DFT results

- rhombohedral CaLaAsSe(11-20) surface (space group R3m, No. 160), film thickness 6.4 Å: HSE06 calculated smallest direct gap 0.850 eV
- RbVO3 (space group Pbcm), (010) surface, 17.0 Å film: PBEsol calculated smallest direct gap 2.813 eV; vs measured: bulk RbVO3 (Pbcm): band gap = 3.1 eV (powder, 295 K, diffuse reflectance)
- monoclinic Bi2Te2Se(001) surface (space group P21/m, No. 11), film thickness 11.9 Å: PBEsol (remark: doubtful: the gap is so narrow that the bands may be crossed or inverted) calculated smallest direct gap 0.459 eV; vs measured: bulk Bi2Te2Se (kawazulite, rhombohedral tetradymite-type, R-3m): band gap = 0.3 eV (single crystal, 295 K, infrared reflectance with Kramers-Kronig analysis)
- tetragonal Mg2SnSiAs4(100) surface (space group I-4, No. 82), film thickness 15.0 Å: HSE06 calculated smallest direct gap 1.596 eV
- orthorhombic In2SeS(110) surface (space group Pmn21, No. 31), film thickness 11.4 Å: r²SCAN calculated smallest direct gap 0.978 eV
- MgZn2S2Se (space group Imm2), (100) surface, 9.7 Å film: PBEsol calculated smallest direct gap 2.316 eV
- monoclinic HfZrSe3Te (space group C2/m, No. 12), nanosheet, 3-layer: HSE06+D3 calculated smallest direct gap 0.502 eV
- KHgS (space group C2/m): optB88-vdW calculated smallest direct gap 1.037 eV
- AgHg2AlS4 (space group I-42m): HSE06 calculated smallest direct gap 1.576 eV
- trigonal CdHgSSe(11-20) surface (space group P3m1, No. 156), film thickness 6.4 Å: LDA calculated smallest direct gap 1.682 eV
- Ca5MgS6 (space group C2/m), (010) surface, 5.9 Å film: r2SCAN+D4 calculated smallest direct gap 1.980 eV
- monoclinic AlNbO4 (aluminum niobate) (space group P2/c, No. 13), (001) surface, film thickness 12.2 Å: TASK calculated smallest direct gap 3.814 eV
- trigonal YAgS2(11-20) surface (space group P3m1, No. 156), film thickness 8.0 Å: HISS calculated smallest direct gap 3.836 eV
- monoclinic LuBiO4(001) surface (space group P2/c, No. 13), film thickness 5.4 Å: vdW-DF2 calculated smallest direct gap 1.328 eV
- Pb5CdSe6 (space group C2/m): BLYP calculated smallest direct gap 0.894 eV
- ilmenite-type zinc metastannate(10-11) surface, film thickness 8.7 Å: HISS calculated smallest direct gap 3.873 eV; vs measured: bulk ZnSnO3 (R-3): optical gap = 3.7 eV (at an unstated temperature, by optical absorption)
- CaSnO3 (space group R-3), (11-20) surface, 11.0 Å film: optB86b-vdW calculated smallest direct gap 2.393 eV
- monoclinic In3Al2P4As(100) surface (space group C2, No. 5), film thickness 9.1 Å: HSE06 calculated smallest direct gap 1.420 eV
- hexagonal PbAt2 (space group P63mc, No. 186), nanosheet, 2-layer: HISS+SOC calculated smallest direct gap 1.165 eV
- HgGeSe (space group Pmn21), (110) surface, 16.6 Å film: PBEsol (remark: doubtful: the gap is so narrow that the bands may be crossed or inverted) calculated smallest direct gap 0.615 eV
- orthorhombic K5H4F(100) surface (space group Immm, No. 71), film thickness 3.9 Å: LDA calculated smallest direct gap 2.800 eV
- CuInS2, (010) film, about 8 Å thick (on the ordered crystal's own axes), with Te for the outermost S: HISS calculated smallest direct gap 2.277 eV
- trigonal Ga3AlPSb3(11-20) surface (space group P3m1, No. 156), film thickness 8.4 Å: HSE06 calculated smallest direct gap 1.815 eV
- rhombohedral PbSnTe2(11-20) surface (space group R3m, No. 160), film thickness 8.8 Å: HSE06 calculated smallest direct gap 1.314 eV
- Cd4SnSe5 (space group I4/mmm), (100) surface, 8.1 Å film: PBEsol calculated smallest direct gap 1.102 eV
- monoclinic ZrICl (space group C2/m, No. 12), nanosheet, 2-layer: HSE06+D3 calculated smallest direct gap 1.212 eV
- orthorhombic GaAl2P3(110) surface (space group C2221, No. 20), film thickness 15.5 Å: HISS calculated smallest direct gap 2.070 eV
- rhombohedral RbK4CuSb2 (space group R-3m, No. 166): r2SCAN+D4 calculated smallest direct gap 1.542 eV
- monoclinic BeCuGaSe3(010) surface (space group Cm, No. 8), film thickness 5.7 Å: HSE06 calculated smallest direct gap 2.058 eV
- tetragonal SiGe(001) surface (space group P4122, No. 91), 12.5 Å thick hydrogen-passivated film: HISS calculated smallest direct gap 1.911 eV
- wurtzite indium nitride(10-10) surface, film thickness 12.3 Å: HSE06 calculated smallest direct gap 0.872 eV; vs measured: bulk InN (P63mc): band gap = 0.7 eV (300 K, direct)
- PdSnSe4 (space group P2/m), sheet, 1 layer: HSE06+D3(BJ) calculated smallest direct gap 1.271 eV